| Crystal | Symmetry | Functional | V/N [Å3/atom] | measured |
|---|---|---|---|---|
| CaNbO₃(OH) | P2₁ | r²SCAN | 11.5 | - |
| AlSi₂P | Pmm2 | r²SCAN | 20.5 | - |
| KCuCl₂ | I4/mcm | r²SCAN | 26.1 | - |
| AgIn4 | P4/mcc | r2SCAN+rVV10 | 24.1 | - |
| CaNH | Pnma | r²SCAN | 11.3 | - |
| BaC₄O₄ | C2/m | r²SCAN | 14.5 | BaC4O4 (I4/mcm): volume = 13.94 Å³/atom (diffraction) |
| PdIBr | P2₁/c | rev-vdW-DF2 | 28.7 | - |
| BaBe2(PO4)2 | P-3 | r²SCAN | 12.7 | - |
| CeIrGa₂ | Cmcm | r²SCAN | 18.8 | - |
| TaFeRu2 | Fm-3m | r²SCAN | 14.5 | - |
| Sr2Pt10H | Cmmm | r2SCAN+rVV10 | 17.3 | - |
| InF₃ | R3̄c | r2SCAN+rVV10 | 14.0 | volume = 15.19 Å³/atom (diffraction) |
| VAuBe₄ | P3̄m1 | r²SCAN | 10.2 | - |
| ZrPdAs | Pnma | r²SCAN | 17.2 | ZrPdAs (Pmmn): volume = 16.72 Å³/atom (diffraction) |
| YAlTe | P4/nmm | r2SCAN+rVV10 | 26.2 | - |
| CuPt-type In₀.₅Al₀.₅P | - | r2SCAN+rVV10 | 22.9 | - |
| KAgNb₂O₆ | R3 | r²SCAN | 12.7 | - |
| BaNb₃O₆ | P6̄2m | r2SCAN+rVV10 | 14.9 | BaNb3O6 (R3m): volume = 13.19 Å³/atom (diffraction) |
| In7GeIrO7 | R3m | r²SCAN | 16.4 | - |
| CsGaOBr₂ | P4̄ | r²SCAN | 33.0 | - |
| NaCu2S2 | P4mm | r²SCAN | 19.1 | - |
| NbSBr | R3m | r2SCAN+D4 | 21.0 | - |
| LiBi₂ | P4/mmm | r2SCAN+rVV10 | 26.9 | - |
| Ga₅Al₆ | I4/mmm | r²SCAN | 16.7 | - |
| tetragonal WO₃ | P4/nmm | r2SCAN+D4 | 13.9 | volume = 13.83 Å³/atom (diffraction) |
| NaZnSb | Pnma | r²SCAN | 23.4 | NaZnSb (P4/nmm): volume = 24.61 Å³/atom (diffraction) |
| SnO₂ | C2/m | r²SCAN | 12.8 | SnO2 (P42/mnm): volume = 11.92 Å³/atom (diffraction) |
| ordered TlI₀.₅Br₀.₅ | Cmcm | r2SCAN+rVV10 | 37.1 | - |
| Cu₄ZrS₄ | I4̄2m | r2SCAN+rVV10 | 18.1 | - |
| Ca2La3Ge3 | P63/mcm | GGA-PBEsol | 28.2 | - |
| Li₅MgSi₂ | P4̄m2 | r²SCAN | 15.3 | - |
| Ac₂Th₂O₆Te | P4/nmm | r²SCAN | 18.9 | - |